Simulation summary

Calculations on a random alloy of Pb0.629Cd0.371Se in Fm-3m with r²SCAN+rVV10 yield a formation energy of -0.65 eV/atom.
With r²SCAN+U, we obtain for olivine CoPO4 a formation energy of -1.90 eV/atom.
With r²SCAN, we obtain for a disordered solid solution of Bi0.375Y0.625VO4 in I4_1/amd a formation energy of -2.85 eV/atom.
Calculations on pyrite-type PtBi2 in Pa-3 with r²SCAN+rVV10 yield a formation energy of -0.27 eV/atom.
With r²SCAN, we obtain for a disordered solid solution of YSi0.267Ge0.733 in Cmcm a formation energy of -0.95 eV/atom.
With r²SCAN, we obtain for a disordered solid solution of Ti0.75Fe0.25Pt3 in Pm-3m a formation energy of -0.78 eV/atom.
With r²SCAN, we obtain for Cu3Ta7O19 in P6_3/m a formation energy of -2.67 eV/atom.
With r²SCAN, we obtain for MgPtAu2O4 in P2/m a formation energy of -1.07 eV/atom.
Calculations on BaGa2Br6 in R3 with r²SCAN+rVV10 yield a formation energy of -1.38 eV/atom.
With r²SCAN, we obtain for θ-Al2O3 a formation energy of -3.29 eV/atom. In the lab, Al2O3 (rhombohedral, R-3c) shows a formation enthalpy of -1675.7 kJ/mol (298 K).
With r²SCAN+rVV10, we obtain for Tl2(SeO3)3 in P2_1/c a formation energy of -0.86 eV/atom.
With r²SCAN+rVV10, we obtain for a disordered solid solution of WTe0.727S1.273 in R3m a formation energy of -0.58 eV/atom.
With r²SCAN+U, we obtain for β-CrPO4 a formation energy of -2.47 eV/atom.
With r²SCAN, we obtain for Lu2WO6 in P2/c a formation energy of -3.28 eV/atom.
With r²SCAN, we obtain for a random alloy of NbAs0.5P0.5 in I41md a formation energy of -0.94 eV/atom.
Calculations on Cu2O3 in R-3c with r²SCAN yield a formation energy of -0.56 eV/atom.
With r²SCAN, we obtain for a random alloy of Zr5Si1.5Pt1.5 in P63/mcm a formation energy of -0.85 eV/atom.
With r²SCAN+rVV10, we obtain for Sb2S in P-3m1 a formation energy of -0.11 eV/atom.
With r²SCAN, we obtain for a disordered solid solution of Y3Ru0.75Rh0.25 in Pnma a formation energy of -0.35 eV/atom.
Calculations on a disordered solid solution of Co2MnGe0.75Sn0.25 in Fm-3m with r²SCAN yield a formation energy of -0.23 eV/atom.
Calculations on a random alloy of Gd0.5Dy0.5VO3 in Pnma with r²SCAN+U (remark: One of its two starts of the spins gave no result, and may have been far lower, so its energies are only upper limits) yield a formation energy of -3.28 eV/atom.
Calculations on TiFeAs in P-62m with r²SCAN yield a formation energy of -0.68 eV/atom.
Calculations on spinel MnFe2O4 in Fd-3m with r²SCAN+U yield a formation energy of -1.83 eV/atom. Experiment gives it a formation enthalpy of -293.5 kcal/mol (spinel, 298 K, galvanic cell EMF).
Calculations on monoclinic Cu2GeS3 with r²SCAN yield a formation energy of -0.41 eV/atom. Experimentally, it has a formation enthalpy of -213.7 kJ/mol (298 K, EMF with Cu4RbCl3I2 solid electrolyte).